AuPdIn (space group C2/m) by GGA-PBEsol -> DOS near E_F (about ±0.2 eV) 0.380 states/eV per atom, Voigt–Reuss–Hill shear modulus 18.15 GPa, VRH Young's modulus 52.27 GPa, free-carrier plasma energy averaged over all directions 7.161 eV, product of resistivity and electron mean free path, averaged over directions 9.244 10⁻¹⁶ Ω m², VRH Poisson's ratio 0.440
1T-SnSe2, 4 GPa by TASK -> calculated electronic band gap 0.9 eV; vs experimental value: SnSe2 (1T layered hexagonal (trigonal), P-3m1) at ambient pressure: band gap = 1.0 eV (optical absorption)
TiMoCN (space group Pmm2) by MACE-MPA-0 (machine-learned potential) -> formation enthalpy -0.6 eV atom⁻¹
Ca2La4CoNi3 (space group No. 8), +2% equibiaxial strain in (001), other strain components zero by HSE12s -> DOS near E_F (about ±0.2 eV) 0.763 states/eV per atom, strain energy per atom 6.754 meV atom⁻¹, avg. in-plane stress (+ = tension) 1.881 GPa
TaNbPt (space group Fmmm) by GGA-PBEsol -> DOS near E_F (about ±0.2 eV) 0.841 states/eV per atom, Voigt–Reuss–Hill shear modulus 100.5 GPa, VRH Young's modulus 264.5 GPa, free-carrier plasma energy averaged over all directions 3.573 eV, product of resistivity and electron mean free path, averaged over directions 14.00 10⁻¹⁶ Ω m², VRH Poisson's ratio 0.317
HfPdGe (space group No. 216) by AM05 -> volume per atom 18 A^3/atom
TaWN (space group No. 157) by MACE-MPA-0 (machine-learned potential) -> bulk modulus B_0 267 GPa
Ba2Mg2CuAg (space group Imma) by r²SCAN -> volumetric mass density 4.403 g/cc, ⟨d_NN⟩ 3.007 Å, cell parameter a 6.422 Å, unit cell dimension b 6.442 Å, unit cell dimension c 18.04 Å, mean nearest-neighbour (NN) distance of copper for a coordination number of 4 2.756 Å
K2Li2ZrSe4 (space group No. 12) by HSE12 (remark: without LO-TO splitting) -> highest phonon wavenumber at q = 0 (without LO–TO splitting) 424 cm^-1
Ti3Co2Cu (space group No. 123), -3% (001) biaxial strain by r²SCAN -> magnetic moment 0.2 μ_B/atom
LuTaN2O (space group Fmm2) by HSE -> volume per atom 12 A^3/atom
cubic CaFeO3 (space group No. 221), lattice fixed to that of SrFeO3 by GGA-PBEsol -> magnetic moment 0.7 μ_B/atom
MnAs4 (space group P-1) by SevenNet-l3i5 (machine-learned potential) (remark: doubtful) -> volume per atom 20 A^3/atom
CaLaPdCu (space group No. 38) by r²SCAN -> volume per atom 25 A^3/atom
VRu2 (space group No. 71), lattice fixed to that of VNi2 by r²SCAN (remark: without LO-TO splitting) -> highest phonon wavenumber at q = 0 (without LO–TO splitting) 347 cm^-1
Ru2CuAl3 (space group No. 65) by r²SCAN -> min. optical phonon freq. at Γ (imag. as negative) 139.2 cm^-1
ordered Cd0.75Hg0.25Se (space group No. 215) by r²SCAN (remark: without LO-TO splitting) -> highest phonon wavenumber at q = 0 (without LO–TO splitting) 180 cm^-1
ScHfAl4 (space group No. 216) by MS1 -> DOS near E_F (about ±0.2 eV) 0.332 states/eV per atom
GeSiO4 (space group C2221) by GGA-PBEsol -> formation enthalpy -2.3 eV atom⁻¹
SrIn2O4 (space group Pnma) by r²SCAN -> calculated electronic band gap 2.6 eV; vs experimental value: band gap = 3.6 eV (tunnel structure)
HfSi2C3 (space group No. 44) by GGA-PBEsol -> min. optical phonon freq. at Γ (imag. as negative) 155.6 cm^-1
B3AlN3As (space group No. 6) by MACE-MPA-0 (machine-learned potential) (remark: doubtful: it relaxed to a cell whose proportions differ from the given one's by over 8%) -> formation enthalpy -0.6 eV atom⁻¹
La2Pt2SbP (space group No. 156) by PET-OMat-S (machine-learned potential) -> volume per atom 24 A^3/atom
Co2PdSn4 (space group No. 166), +1.5% (0001) biaxial strain by r²SCAN -> (0001) out-of-plane strain -1.275 %
TaMn4Ru (space group No. 216), +2% (111) biaxial strain by GGA-PBEsol -> calculated electronic band gap 0.0 eV
stannite Cu2MnSnSe4 (space group No. 121), +1% (001) biaxial strain by r²SCAN -> volume per atom 24 A^3/atom
Sr2OIBr (space group No. 46), -0.75% (100) biaxial strain by r²SCAN -> min. optical phonon freq. at Γ (imag. as negative) 43.34 cm^-1, average electronic part of the relative permittivity 3.406, static refractive index n(0) averaged over directions 1.845
HfIrAuIn (space group No. 216) by GGA-PBEsol -> formation enthalpy -0.4 eV atom⁻¹
LaScRh (space group No. 129) by WC -> DOS near E_F (about ±0.2 eV) 1.205 states/eV per atom
ordered Ga0.8Al0.2Sb (space group No. 82) by HSE -> calculated electronic band gap 1.0 eV; vs experimental value: Ga0.8Al0.2Sb (alloy, F-43m): band gap = 0.94 eV (300 K, cast ingot, p-type 8.6e17 to 2.8e18 cm-3, optical)
ZrWGeSi3 (space group No. 99) by PET-OMAD-S (machine-learned potential) -> Voigt–Reuss–Hill shear modulus 105.9 GPa, VRH Young's modulus 259.2 GPa, C11 245.5 GPa, C12 118.4 GPa, C13 91.81 GPa, C33 319.4 GPa
Cs5AuO2Se (space group P4/mmm) by OFR2 -> conduction-band effective mass 0.99 m_e